When ordered In0.5Al0.5N (space group Pna2_1, no. 33) is calculated with Boltzmann equation in r2SCAN, the coherence fraction κ_C/(κ_P + κ_C) at 300 K from r2SCAN BTE calculations is 0.20 %, the ratio of maximum to minimum directional lattice thermal conductivity at 300 K from the Boltzmann transport equation with the r2SCAN functional is 1.08, the 300 K lattice thermal conductivity (LTC) in the lowest-κ direction from r2SCAN Boltzmann transport calculations is 49.74 W/(m·K), the ⟨Γ/ω⟩ (phonon BTE, r2SCAN, 300 K) is 0.41 % and the average lattice thermal conductivity at 300 K (r2SCAN) is 52.1 W/(m·K).
We ran Boltzmann equation in r2SCAN on Ca2GaGeN (space group P2_1/m, no. 11) and found that its coherence fraction κ_C/(κ_P + κ_C) at 300 K from r2SCAN BTE calculations is 4.51 %, its maximum-to-minimum directional phonon thermal conductivity ratio at 300 K from the r²SCAN functional is 2.08, its κ_lat along the lowest-conductivity axis (T = 300 K, r²SCAN) is 2.18 W/(m·K), its mode-averaged phonon linewidth normalized by frequency at 300 K with the r2SCAN meta-GGA is 2.3 % and its lattice thermal conductivity (κ_xx + κ_yy + κ_zz)/3 at 300 K (r2SCAN, BTE) is 3.62 W/(m·K).
We ran Boltzmann equation in r2SCAN on orthorhombic LaGaO3 (space group Pnma) and found that its coherence fraction κ_C/(κ_P + κ_C) at 300 K from r2SCAN BTE calculations is 12.57 %, its ratio of maximum to minimum directional lattice thermal conductivity at 300 K from the Boltzmann transport equation with the r2SCAN functional is 1.41, its κ_lat along the lowest-conductivity axis (T = 300 K, r²SCAN) is 3.87 W/(m·K), its ⟨Γ/ω⟩ (phonon BTE, r2SCAN, 300 K) is 3.04 % and its lattice thermal conductivity (κ_xx + κ_yy + κ_zz)/3 at 300 K (r2SCAN, BTE) is 4.76 W/(m·K).
When Cd4BeSe5 (cadmium beryllium selenide) (space group I-4, no. 82) is calculated with Boltzmann equation in r2SCAN+rVV10, the coherence fraction κ_C/(κ_P + κ_C) at 300 K from r2SCAN BTE calculations is 2.60 %, the ratio of maximum to minimum directional lattice thermal conductivity at 300 K from the Boltzmann transport equation with the r2SCAN functional is 1.24, the 300 K lattice thermal conductivity (LTC) in the lowest-κ direction from r2SCAN Boltzmann transport calculations is 3.33 W/(m·K), the ⟨Γ/ω⟩ (phonon BTE, r2SCAN, 300 K) is 1.44 % and the lattice thermal conductivity (κ_xx + κ_yy + κ_zz)/3 at 300 K (r2SCAN, BTE) is 3.87 W/(m·K).
We ran Boltzmann equation in r2SCAN on BaB2Se6 (space group Cmce, no. 64) and found that its coherence fraction κ_C/(κ_P + κ_C) at 300 K from r2SCAN BTE calculations is 29.00 %, its ratio of maximum to minimum directional lattice thermal conductivity at 300 K from the Boltzmann transport equation with the r2SCAN functional is 4.25, its 300 K lattice thermal conductivity (LTC) in the lowest-κ direction from r2SCAN Boltzmann transport calculations is 0.16 W/(m·K), its ⟨Γ/ω⟩ (phonon BTE, r2SCAN, 300 K) is 6.80 % and its average lattice thermal conductivity at 300 K (r2SCAN) is 0.48 W/(m·K).
We ran Boltzmann equation in r2SCAN+rVV10 on lithium indium telluride (space group I-42d, no. 122) and found that its coherence fraction κ_C/(κ_P + κ_C) at 300 K from r2SCAN BTE calculations is 1.55 %, its ratio of maximum to minimum directional lattice thermal conductivity at 300 K from the Boltzmann transport equation with the r2SCAN functional is 1.33, its 300 K lattice thermal conductivity (LTC) in the lowest-κ direction from r2SCAN Boltzmann transport calculations is 3.96 W/(m·K), its ⟨Γ/ω⟩ (phonon BTE, r2SCAN, 300 K) is 1.33 % and its r²SCAN+rVV10 κ_l,avg at T = 300 K is 4.4 W/(m·K).
We ran Boltzmann equation in r2SCAN+rVV10 on SnSb2Te4 (space group R-3m, no. 166) and found that its coherence fraction κ_C/(κ_P + κ_C) at 300 K from r2SCAN BTE calculations is 19.65 %, its ⟨Γ/ω⟩ (phonon BTE, r2SCAN, 300 K) is 3.83 % and its lattice thermal conductivity (κ_xx + κ_yy + κ_zz)/3 at 300 K (r2SCAN, BTE) is 1.18 W/(m·K). Experiment gives SnSb2Te4 (R-3m) a thermal conductivity of 0.56 W/(m K) (320 K, less the electrons' part).
When stannite-type CuZn2InS4 is calculated with Boltzmann equation in r2SCAN, the coherence fraction κ_C/(κ_P + κ_C) at 300 K from r2SCAN BTE calculations is 1.45 %, the ratio of maximum to minimum directional lattice thermal conductivity at 300 K from the Boltzmann transport equation with the r2SCAN functional is 1.01, the κ_lat along the lowest-conductivity axis (T = 300 K, r²SCAN) is 13.6 W/(m·K), the ⟨Γ/ω⟩ (phonon BTE, r2SCAN, 300 K) is 1.55 % and the lattice thermal conductivity (κ_xx + κ_yy + κ_zz)/3 at 300 K (r2SCAN, BTE) is 13.66 W/(m·K).